First-principles data

Crystal  Symmetry  System  Theory  Remark  Result  measured
Rb2Na2TiO4  I-42m  -  TASK  -  calculated TASK lowest direct band gap minus fundamental band gap 0.02 eV  -
Hg2GeSe4  I-42m, #121  -  DFT-r2SCAN  -  lattice thermal conductivity along the a axis at room temperature from the Boltzmann transport equation with r2SCAN 0.71 W/m-K; b-axis lattice thermal conductivity at room temperature from the Boltzmann transport equation with r2SCAN 0.71 W/m-K; κph ∥ c (300 K, BTE, r2SCAN) 0.78 W/m-K; mean free path above which phonons carry half of the heat at room temperature (Boltzmann transport, r²SCAN) 44.2 nm; isotropic average of the lattice thermal conductivity tensor at room temperature without isotopic disorder (phonon Boltzmann equation, r2SCAN meta-GGA) 0.74 W/m-K; 4ph scattering rate Γ_4ph normalised by the total rate for heat-carrying modes at room temperature (BTE with r2SCAN force constants) 27.2 %  -
PrSbTe  P4/nmm  -  DFT-r2SCAN  -  ⟨ε2^inter⟩ (λ = 800–2500 nm) 10.2; average C_abs/V of a small sphere in water (λ = 700–1350 nm) 8.3 μm² per μm³; average C_abs/V of a small sphere in water (λ = 400–700 nm) 14.3 μm² per μm³  -
V3S4  C2/m  -  DFT-r2SCAN  -  crystal density 4.01 g/cm3; energy relative to the most stable decomposition products -33 meV/atom; cohesive energy Ec 4.99 eV atom⁻¹  -
scandium gallium nitride ScGaN2  Pmc21, #26  -  DFT-HSE06  -  BTE-calculated a-axis lattice thermal conductivity κL at room temperature at the HSE06 level 50.46 W/m-K; bb component of the lattice thermal conductivity tensor at room temperature (BTE with HSE06 force constants) 37.05 W/m-K; phonon thermal conductivity along c at room temperature from Boltzmann transport calculations with the HSE06 hybrid functional 49.89 W/m-K; cutoff MFP giving half of the total lattice thermal conductivity at room temperature by the BTE with the HSE06 hybrid functional 109.8 nm; directionally averaged lattice thermal conductivity κL of the isotopically pure crystal at room temperature from the HSE06 phonon BTE 46.81 W/m-K; four-phonon scattering rate normalized to the total rate for heat-carrying phonons at room temperature (BTE at the HSE06 level) 3.1 %  -
lithium copper oxide LiCu2O2  Pnma, #62  -  r²SCAN+rVV10  -  volume per atom 9.9 Å^3/atom  -
GdSbTe3  R3m, #160  -  r²SCAN+rVV10  the magnetic order is undecided  net magnetization 0.00 Bohr magnetons per atom  -
strontium tin oxide Sr2Sn3O8  C2/m, #12  -  DFT-r2SCAN  -  volume per atom 14.9 Å^3/atom  -
CdP4  P21/c  -  Boltzmann equation in the hybrid HSE06  -  κC/(κP + κC) at room temperature (phonon BTE, HSE06) 13.88 %; κph anisotropy ratio (max/min, 300 K, HSE06-BTE) 2.34; lowest directional lattice thermal conductivity at room temperature from the Boltzmann transport equation with HSE06 0.56 W/m-K; mean relative phonon linewidth at room temperature (BTE, HSE06) 6.78 %; orientation-averaged phonon thermal conductivity at room temperature calculated with the HSE06 hybrid functional 1.01 W/m-K  -
pyrochlore Y2Ti2O7  -  -  DFT-r2SCAN  -  ΔHf -3.66 eV atom⁻¹  formation enthalpy -3874 kJ/mol, or -3.65 eV/atom (298 K)
Mg2Zr3O8  P63mc  -  r²SCANh, of the electrons alone, at long wavelengths  -  birefringence 0.275; refractive index n 1.917  -
calcium aluminum oxide Ca3Al2O6  R-3, #148  (11-20) surface  DFT-r2SCAN  -  γ_surf 1.43 J m⁻²  -
Ca4PdO6  R-3c  (21-31) surface  r²SCAN+rVV10  -  γ_surf 1.49 J m⁻²  -
YSbO4  P21/c, #14  temperature: 300  Boltzmann equation in the hybrid HSE06  -  orientation-averaged phonon thermal conductivity at room temperature calculated with the HSE06 hybrid functional 6.46 W/m-K; lowest directional lattice thermal conductivity at room temperature from the Boltzmann transport equation with HSE06 5.30 W/m-K; κph anisotropy ratio (max/min, 300 K, HSE06-BTE) 1.53; mean relative phonon linewidth at room temperature (BTE, HSE06) 1.50 %; κC/(κP + κC) at room temperature (phonon BTE, HSE06) 6.00 %  -
gadolinium telluride Gd4Te7  P-42m, #111  -  DFT-HSE06  -  calculated band gap 0.00 eV  -
YAl2 intermetallic  Fd-3m, #227  -  DFT-r2SCAN  -  volume per atom 20.2 Å^3/atom  -
AcAsO  Cmcm, #63  -  DFT-HSE06  -  calculated band gap 0.00 eV  -
ScSbTe  Pnma, #62  -  r²SCAN+rVV10  -  crystal density 6.45 g/cm3; energy relative to the most stable decomposition products 67 meV/atom; cohesive energy Ec 4.13 eV atom⁻¹  -
dolomite CaMg(CO3)2  R-3  -  DFT-HSE06  -  calculated minimum vertical gap between the valence and conduction bands 7.68 eV  -
yttrium platinum silicide Y2PtSi  Amm2, #38  -  G₀W₀@r²SCAN  -  inelastic lifetime τ of 2 eV electrons in the G0W0 approximation 4.8 fs; inelastic mean free path (IMFP) of 2 eV electrons from G₀W₀ 1.75 nm; inelastic mean free path (IMFP) of 5 eV electrons from G₀W₀ 0.5 nm; G0W0 hole lifetime at 2 eV 2.8 fs; hole IMFP at 2 eV (G0W0) 1.0 nm  -
silver zirconium fluoride Ag2ZrF7  C2/c, #15  -  PBE0  -  calculated minimum vertical gap between the valence and conduction bands 1.43 eV; calculated SOC-corrected band gap 1.42 eV; crystal density 4.96 g/cm3; energy relative to the most stable decomposition products 50 meV/atom  -
calcium gold silicide CaAu2Si2  I4/mmm, #139  -  DFT-r2SCAN  -  net magnetization 0.00 Bohr magnetons per atom  -
lutetium aluminum garnet (Lu3Al5O12)  -  -  DFT-r2SCAN  -  B0 194 GPa  bulk modulus 189 GPa (single crystal, from single-crystal elastic constants)
Ag6(TeO6)(O2)  P-1  -  r²SCANh  -  net magnetization 0.00 Bohr magnetons per atom  -
LiSbO3  Pnna, #52  -  Boltzmann equation in the hybrid HSE06  -  κC/(κP + κC) at room temperature (phonon BTE, HSE06) 14.78 %; κph anisotropy ratio (max/min, 300 K, HSE06-BTE) 1.28; lowest directional lattice thermal conductivity at room temperature from the Boltzmann transport equation with HSE06 3.33 W/m-K; mode-averaged phonon linewidth normalized by frequency at room temperature with the HSE06 hybrid functional 5.6 %; orientation-averaged phonon thermal conductivity at room temperature calculated with the HSE06 hybrid functional 3.71 W/m-K  -
RuSn2 intermetallic  I4/mcm, #140  -  the Boltzmann equation for a metal (r²SCAN, scaled by Ziman's formula, with PBEsol's spin-orbit correction)  -  phonon-limited resistivity at 77 K from the Ziman formula (r2SCAN, including any spin-orbit correction) 4.35 μΩ-cm  -
zirconium zinc oxide Zr4Zn2O  C2/m, #12  -  DFT-PBEsol  -  crystal density 7.12 g/cm3; energy relative to the most stable decomposition products 29 meV/atom; total density of states (TDOS) at EF 0.98 per eV per atom  -
Zr5N2  C2/c  (100) surface  DFT-r2SCAN  -  work function φ 2.99 eV  -
Li3VO4  Pmn21  -  DFT-r2SCAN  -  ΔHf -2.56 eV atom⁻¹  -
P2-NaCoO2  P63/mmc  -  r²SCANh  -  volume per atom 9.2 Å^3/atom  -
β-NaFeO2-type MgSiN2  -  -  r²SCAN's bands fitted to HSE06's (with spin-orbit coupling)  -  HSE06 band gap of the underlying bands, including spin–orbit coupling 5.57 eV  -
copper magnesium tin sulfide Cu2MgSnS4  P-42m, #111  -  DFT-r2SCAN  -  lattice thermal conductivity along the a axis at room temperature from the Boltzmann transport equation with r2SCAN 6.21 W/m-K; b-axis lattice thermal conductivity at room temperature from the Boltzmann transport equation with r2SCAN 6.21 W/m-K; κph ∥ c (300 K, BTE, r2SCAN) 5.71 W/m-K; mean free path above which phonons carry half of the heat at room temperature (Boltzmann transport, r²SCAN) 125.1 nm; isotropic average of the lattice thermal conductivity tensor at room temperature without isotopic disorder (phonon Boltzmann equation, r2SCAN meta-GGA) 6.10 W/m-K; 4ph scattering rate Γ_4ph normalised by the total rate for heat-carrying modes at room temperature (BTE with r2SCAN force constants) 16.6 %  -